Simulation summary

Within MACE-MPA-0 (machine-learned potential), CoAgSn4 [P4/mmm] (remark: without LO-TO splitting) is found to have a highest optical phonon frequency at Γ of 163 cm⁻¹.
Sn2SeTe [R-3m, #166] was studied in PET-OMAD-S (machine-learned potential) (remark: without LO-TO splitting), where its highest optical phonon frequency at Γ equals 143 cm⁻¹.
Within HSE06+D3, CO [Pnma, #62] (remark: without LO-TO splitting) is found to have a highest optical phonon frequency at Γ of 2235 cm⁻¹. In the lab, CO (P213) shows a highest zone-centre phonon of 2139 cm⁻¹ (Raman scattering).
Al7P3As4 [R3m, #160] was studied in r²SCAN (remark: without LO-TO splitting), where its highest optical phonon frequency at Γ equals 462 cm⁻¹.
Within MACE-MPA-0 (machine-learned potential), Ta3PtN [Pmmm, #47] (remark: without LO-TO splitting) is found to have a highest optical phonon frequency at Γ of 480 cm⁻¹.
Within PBEsol, high-temperature tetragonal NbPO5 (remark: without LO-TO splitting) is found to have a highest optical phonon frequency at Γ of 1153 cm⁻¹.
Within r²SCAN, Cd2Hg2S3Se [Pmm2] (remark: without LO-TO splitting) is found to have a highest optical phonon frequency at Γ of 274 cm⁻¹.
Within PBEsol, Mg2CdZn3Te6 [P3m1, #156] (+2.4% equibiaxial strain in (0001)) (remark: without LO-TO splitting) is found to have a highest optical phonon frequency at Γ of 276 cm⁻¹.
ScAgZnAl [F-43m, #216] (+3% biaxial strain in (001), no Poisson relaxation) was studied in HSE06 (remark: without LO-TO splitting), where its highest optical phonon frequency at Γ equals 218 cm⁻¹.
NaSc2BiO6 [R3, #146] (pressurized to 8 GPa) was studied in HSE06 (remark: without LO-TO splitting), where its highest optical phonon frequency at Γ equals 701 cm⁻¹.
Ca2Sb2O7 [C2/m, #12] was studied in SevenNet-0 (machine-learned potential) (remark: without LO-TO splitting), where its highest optical phonon frequency at Γ equals 795 cm⁻¹.
Within PBEsol, SrGe5Te6 [C2/m, #12] (remark: without LO-TO splitting) is found to have a highest optical phonon frequency at Γ of 159 cm⁻¹.
Zr2ZnN [R-3m, #166] was studied in r²SCAN (remark: without LO-TO splitting), where its highest optical phonon frequency at Γ equals 503 cm⁻¹.
RbMoF6 [R-3] was studied in HSE06 (remark: without LO-TO splitting), where its highest optical phonon frequency at Γ equals 688 cm⁻¹.
Within HSE06, RbTlO [R3m, #160] (remark: without LO-TO splitting) is found to have a highest optical phonon frequency at Γ of 341 cm⁻¹.
Within r2SCAN+D3(BJ), Cs2Na2OAt2 [I4/mmm] (remark: without LO-TO splitting) is found to have a highest optical phonon frequency at Γ of 295 cm⁻¹.
Within PBEsol, Cs3Au2I [Immm, #71] (remark: without LO-TO splitting) is found to have a highest optical phonon frequency at Γ of 85 cm⁻¹.
MoW3 [Immm, #71] (+2% equibiaxial strain in (010)) was studied in HSE06 (remark: without LO-TO splitting), where its highest optical phonon frequency at Γ equals 255 cm⁻¹.
Within HSE06, Nb3W3Ge2Si [P-62m] (remark: without LO-TO splitting) is found to have a highest optical phonon frequency at Γ of 484 cm⁻¹.
Within HSE06, K2InCl5 [C2] (remark: without LO-TO splitting) is found to have a highest optical phonon frequency at Γ of 295 cm⁻¹.
GaAlSSe2 [Cc, #9] was studied in PBE0-1/3 (remark: without LO-TO splitting), where its highest optical phonon frequency at Γ equals 491 cm⁻¹.
Within PET-OMat-S (machine-learned potential), TiNbSnC [P-3m1, #164] (remark: without LO-TO splitting) is found to have a highest optical phonon frequency at Γ of 616 cm⁻¹.
V10AgAu [C2/m, #12] was studied in r²SCAN (remark: without LO-TO splitting), where its highest optical phonon frequency at Γ equals 331 cm⁻¹.
Within r²SCAN, TiNi4Pt [F-43m, #216] (remark: without LO-TO splitting) is found to have a highest optical phonon frequency at Γ of 424 cm⁻¹.
SrCa5Te6 [C2/m] was studied in r²SCAN (remark: without LO-TO splitting), where its highest optical phonon frequency at Γ equals 213 cm⁻¹.
ZrSn2S3Se3 [P3m1, #156] was studied in rVV10 (remark: without LO-TO splitting), where its highest optical phonon frequency at Γ equals 306 cm⁻¹.
Ta2W4Mo [R-3m] was studied in HSE06 (remark: without LO-TO splitting), where its highest optical phonon frequency at Γ equals 248 cm⁻¹.
Within r²SCAN, Ba2YZrO6 [C2/m, #12] (-2.4% equibiaxial strain in (001)) (remark: without LO-TO splitting) is found to have a highest optical phonon frequency at Γ of 738 cm⁻¹.
Within MACE-MPA-0 (machine-learned potential), NbAgAu [P6_3/mmc, #194] (remark: without LO-TO splitting) is found to have a highest optical phonon frequency at Γ of 189 cm⁻¹.
IrAg5 [Cmmm, #65] was studied in r²SCAN (remark: without LO-TO splitting), where its highest optical phonon frequency at Γ equals 179 cm⁻¹.
Hf2ZrTiN4 [Pmmm, #47] was studied in PBEsol (remark: without LO-TO splitting), where its highest optical phonon frequency at Γ equals 579 cm⁻¹.
Within PBEsol, Mn2FeGa [P4/mmm, #123] (remark: without LO-TO splitting) is found to have a highest optical phonon frequency at Γ of 321 cm⁻¹.